{"compound": "Au₂PbSn₃Sr₃", "space_group": "P1̄, No. 2", "system": "P1 order with 0% unlike pairs", "method": "PBEsol", "formation energy [eV/atom]": -0.63}
{"compound": "vanadium oxymonochloride", "system": "ultrathin sheet", "method": "BLYP", "density of states within about 0.2 eV of the Fermi level [states/eV per atom]": 0.819, "spin polarisation near the Fermi level [%]": 100, "largest spin moment on one atom [μB]": 1.525}
{"compound": "UNi2Ge2", "space_group": "I4/mmm", "system": "+3% biaxial strain in the (100) plane", "method": "PBEsol", "density of states within about 0.4 eV of the Fermi level [states/eV per atom]": 1.694, "largest spin moment on one atom [μB]": 1.845, "energy relative to the unstrained cell [meV/atom]": 15.06, "mean in-plane stress, positive in tension [GPa]": 5.147}
{"compound": "V2Pt3S6Se4", "space_group": "P3m1", "method": "r2SCAN+D3(BJ)", "density [g/cm³]": 6.817, "mean distance to the nearest neighbour [Å]": 2.434, "lattice constant a [Å]": 3.524, "lattice constant c [Å]": 27.07, "mean distance from the V site to its 6 nearest neighbours [Å]": 2.465}
{"compound": "Cr₂GeMnS₆", "space_group": "R3, No. 146", "system": "R3 order with 75% unlike pairs", "method": "PET-OMat-S (machine-learned potential)", "volume [Å³/atom]": 17.7}
{"compound": "nickel monoxide", "space_group": "R3̄m, No. 166", "expt.": "NiO (Fm-3m): volume 9.08 Å³/atom (diffraction)", "method": "rigid-ion Morse (force field)", "volume [Å³/atom]": 9.2}
{"compound": "ordered Sn₁.₅SiGe₀.₅N₄", "space_group": "Cm, No. 8", "system": "at 10 GPa", "method": "HSE06", "theoretical smallest direct gap [eV]": 2.661, "hole mass (harmonic mean over directions) [m_e]": 0.693}
{"compound": "Hf₂S₈TaZr", "space_group": "P3m1, No. 156", "method": "rVV10", "remark": "without LO-TO splitting", "highest zone-center phonon frequency [cm-1]": 345}